{"formula": "B1 SrS", "case": "+1.5% biaxial strain in the (001) plane, other dimensions held", "xc": "GW (G0W0 from PBE)", "theoretical bandgap energy [eV]": 3.93, "experimental value": "unstrained SrS (rock salt, Fm-3m): band gap 4.3 eV (indirect)"}
{"formula": "ZnCdSSe", "sg": "R3m", "case": "on the lattice of HgZnSSe", "xc": "DFT (PBE)", "theoretical bandgap energy [eV]": 0.52, "experimental value": "Cd0.5Zn0.5S0.5Se0.5 (wurtzite, P63mc): band gap 2.43 eV (film, 300 K, optical transmission)"}
{"formula": "TaWMo₂ intermetallic", "sg": "Cmm2", "xc": "DFT (PBEsol)", "theoretical bandgap energy [eV]": 0.00}
{"formula": "3C-SiC", "case": "+2% uniaxial strain along [110]", "xc": "DFT (PBEsol)", "theoretical bandgap energy [eV]": 1.05, "experimental value": "unstrained SiC (3C, F-43m): band gap 2.36 eV (298 K)"}
{"formula": "cubic TaKO₃", "case": "-2.4% biaxial strain in the (001) plane", "xc": "GW (G0W0 from PBE)", "theoretical bandgap energy [eV]": 3.49, "experimental value": "unstrained TaKO3 (perovskite, Pm-3m): band gap 3.6 eV"}
{"formula": "PtHg₂ intermetallic", "sg": "P4/mmm", "xc": "r2SCAN meta-GGA", "theoretical bandgap energy [eV]": 0.00}
{"formula": "Ga3NP2", "sg": "Imm2", "xc": "HSE06@PBE", "theoretical bandgap energy [eV]": 1.13}
{"formula": "CuAu-ordered InGaP2", "sg": "P-4m2", "xc": "rev-vdW-DF2", "theoretical bandgap energy [eV]": 0.74, "experimental value": "InGaP2 (phase not stated): band gap 1.83 eV (p-type)"}
{"formula": "alpha-alane (AlH₃)", "case": "at 6 GPa", "xc": "HSE06@PBE", "theoretical bandgap energy [eV]": 3.90, "experimental value": "AlH3 (R-3c) at ambient pressure: optical gap 3.72 eV (powder, UV-vis diffuse reflectance absorption edge)"}
{"formula": "Al₂GaP₂Sb", "sg": "Cm", "case": "on the lattice of GaAl2P2As", "xc": "HSE06@PBE", "theoretical bandgap energy [eV]": 1.17}
{"formula": "magnesium oxide (MgO)", "xc": "HSE06@PBE", "theoretical bandgap energy [eV]": 6.52, "experimental value": "band gap 7.8 eV (magnesia)"}
{"formula": "cubic BN", "case": "+2% biaxial strain in the (111) plane", "xc": "HSE06@PBE", "theoretical bandgap energy [eV]": 5.75, "experimental value": "unstrained BN (zincblende, F-43m): band gap 6.4 eV (300 K, indirect)"}
{"formula": "zinc-blende InP", "sg": "F-43m", "xc": "HSE06 hybrid DFT", "theoretical bandgap energy [eV]": 1.30, "experimental value": "band gap 1.35 eV (cubic (-43m))"}
{"formula": "cristobalite-type BPO₄", "xc": "GLLB-SC", "theoretical bandgap energy [eV]": 11.92}
{"formula": "rock salt YS", "sg": "Fm-3m", "case": "-1.6% biaxial strain in the (001) plane", "xc": "rev-vdW-DF2", "theoretical bandgap energy [eV]": 0.00, "experimental value": "unstrained YS (Fm-3m): band gap 0 eV (a metal, no gap)"}
{"formula": "anatase TiO2", "sg": "I41/amd", "case": "at 7.5 GPa", "xc": "DFT (PBEsol)", "theoretical bandgap energy [eV]": 2.00, "experimental value": "TiO2 (anatase, I41/amd) at ambient pressure: band gap 3.2 eV"}